{"compound": "InSbSe", "space_group": "Pm", "system": "sheet, 1 layer", "method": "PBEsol+D3", "remark": "doubtful: it includes the strain energy of another functional's geometry", "formation energy [eV atom⁻¹]": -0.17}
{"compound": "rhombohedral Ca₄Ag₂AuBi", "space_group": "R-3m", "method": "PBEsol", "formation energy [eV atom⁻¹]": -0.57}
{"compound": "monoclinic Ag₃Zn₂F₈", "space_group": "C2/m", "method": "PET-MAD-S 1.6 (machine-learned potential)", "formation energy [eV atom⁻¹]": -1.78}
{"compound": "monoclinic TiSnS₄", "space_group": "P2₁/c", "method": "LDA", "remark": "doubtful: it includes the strain energy of another functional's geometry", "formation energy [eV atom⁻¹]": -0.79}
{"compound": "Fe3Al", "space_group": "P63/mmc", "method": "BLYP", "remark": "doubtful: it includes the strain energy of another functional's geometry", "formation energy [eV atom⁻¹]": -0.18, "experiment": "Fe3Al (Fm-3m): formation enthalpy -78 kJ/mol (assessed experimental data)"}
{"compound": "orthorhombic Mg₂CdY₃Au₂Ag", "space_group": "Amm2", "method": "PBEsol", "formation energy [eV atom⁻¹]": -0.60}
{"compound": "trigonal ordered Mg₀.₂₅Cd₀.₅Hg₀.₂₅Te", "space_group": "P3m1", "method": "HSE06", "formation energy [eV atom⁻¹]": -0.62}
{"compound": "cubic ScZrRu₂", "space_group": "Fm-3m", "method": "r²SCAN+rVV10", "remark": "doubtful: it includes the strain energy of another functional's geometry", "formation energy [eV atom⁻¹]": -0.71}
{"compound": "Mo2NbVSe8", "space_group": "Pmm2", "method": "r2SCAN", "remark": "doubtful: it includes the strain energy of another functional's geometry", "formation energy [eV atom⁻¹]": -0.80}
{"compound": "tetragonal Ga₂AlTe₄", "space_group": "I-42m", "method": "r²SCAN-L", "remark": "doubtful: it relaxed to a cell whose proportions differ from the given one's by over 8%", "formation energy [eV atom⁻¹]": -0.36}
{"compound": "monoclinic Be₃Zn₃SiGe₅As₁₂", "space_group": "C2", "method": "r2SCAN", "formation energy [eV atom⁻¹]": -0.24}
{"compound": "hexagonal Mg₂NiAl₃", "space_group": "P6₃/mmc", "method": "MS-B86bl", "remark": "doubtful: it includes the strain energy of another functional's geometry", "formation energy [eV atom⁻¹]": -0.23}
{"compound": "monoclinic ordered HfS₁.₅Se₀.₅", "space_group": "P2₁/m", "method": "LDA", "remark": "doubtful: it includes the strain energy of another functional's geometry", "formation energy [eV atom⁻¹]": -1.60}
{"compound": "monoclinic MoCrAs₃P", "space_group": "Cm", "method": "PBEsol", "formation energy [eV atom⁻¹]": -0.33}
{"compound": "monoclinic ordered Li₂Mg₀.₅Cd₀.₅CoN₂", "space_group": "Pm", "method": "r²SCAN+rVV10", "remark": "not the ground state", "formation energy [eV atom⁻¹]": -0.26}
{"compound": "tetragonal Al₂BP₂As", "space_group": "I-4m2", "method": "r2SCAN", "formation energy [eV atom⁻¹]": -0.35}